Compound	Space group	Method	Remark	Energy of formation [eV per atom]	experimental value
TaRu2Al	P4/mmm	PET-OMat-S (machine-learned potential)	-	-0.65	-
ordered Ba0.5Sr0.5Pd2Sb2	C2/m	r²SCAN	doubtful: it includes the strain energy of another functional's geometry	-0.84	-
ordered GaP0.4As0.6	Imm2	r²SCAN+D3(BJ)	doubtful: it includes the strain energy of another functional's geometry	-0.46	-
cubic sodium niobate	-	PBE	doubtful: it includes the strain energy of another functional's geometry	-2.50	NaNbO3 (Pbcm): formation enthalpy = -1315.9 kJ/mol (298 K)
CoSb6Te2	P-62m	PET-OMat-S (machine-learned potential)	-	0.17	-
ordered Sr0.5Ca0.5ZrO3	I-42m	LDA	-	-3.78	-
Ge2ZrSiO6	P4/mmm	SevenNet-l3i5 (machine-learned potential)	-	-1.77	-
ordered Ge1.5Si1.5N4	P-6	r²SCAN	doubtful: it includes the strain energy of another functional's geometry	-0.75	-
ordered CdS0.6Se0.4	R3m	LDA	-	-0.62	-
La4CuInO8	C2/m	PBEsol	-	-2.68	-
NiSnBi2O8	C2/m	LDA	doubtful: it includes the strain energy of another functional's geometry	-1.18	-
CdSiBi2	P3m1	PBE	doubtful: it includes the strain energy of another functional's geometry	0.33	-
CaCdAsCl	P-6m2	PBEsol	-	-1.07	-
La5Fe4Ni2Zn11	Cmmm	PBE	-	-0.20	-
Co2Fe3	C2/m	PBE	-	-0.02	-
ScGaN2	P4/mmm	PBE	-	-0.89	-
ordered In0.6Ga0.4N	R-3m	MACE-MPA-0 (machine-learned potential)	-	0.18	-
Li2Ga	P-62m	LDA	-	-0.27	Li2Ga (Cmcm): formation enthalpy = -73.8 kJ/mol (by direct reaction calorimetry)
Fe6AuSn4	R-3m	WC	doubtful: it includes the strain energy of another functional's geometry	0.11	-
Cr2S2O9	Fdd2	PBE+U	-	-1.55	-
ordered Mg0.4Zn0.6S	R3m	r²SCAN	doubtful: it includes the strain energy of another functional's geometry	-1.25	-
C3Si5	R3m	SevenNet-0 (machine-learned potential)	-	0.22	-
InBAsP	R3m	PBE	-	0.30	-
Ba2RuTaO6	Fm-3m	SevenNet-0 (machine-learned potential)	-	-2.48	-